Relaxed structures from a DFT study of 2H-MoTe2 (P63/mmc) with N on 6.25% of the Te sites (1.6×10²¹ cm⁻³); bulk layered crystal, periodic array of neutral dopants, at the undoped r2SCAN+rVV10 lattice

They can include metastable forms, forms that only their symmetry keeps from distorting, and reference structures, such as a clean host or a free molecule. Many lattices were held, and may come from another functional.

A doped cell (Mo8NTe15), relaxed in r2SCAN+rVV10 on the undoped crystal's lattice:
{"group": "P3m1", "cell": {"a": 7.084, "c": 14.181}, "sites": [["Mo", "1a", 0, 0, 0.251], ["Mo", "1c", "2/3", "1/3", 0.7434], ["Mo", "3d", 0.1469, 0.2937, 0.7456], ["Mo", "3d", 0.5003, 0.0006, 0.2526], ["N", "1a", 0, 0, 0.6864], ["Te", "1a", 0, 0, 0.8931], ["Te", "1c", "2/3", "1/3", 0.1252], ["Te", "1c", "2/3", "1/3", 0.3794], ["Te", "3d", 0.0037, 0.5019, 0.8677], ["Te", "3d", 0.004, 0.502, 0.6204], ["Te", "3d", 0.1658, 0.3316, 0.3787], ["Te", "3d", 0.1676, 0.3352, 0.1255]]}
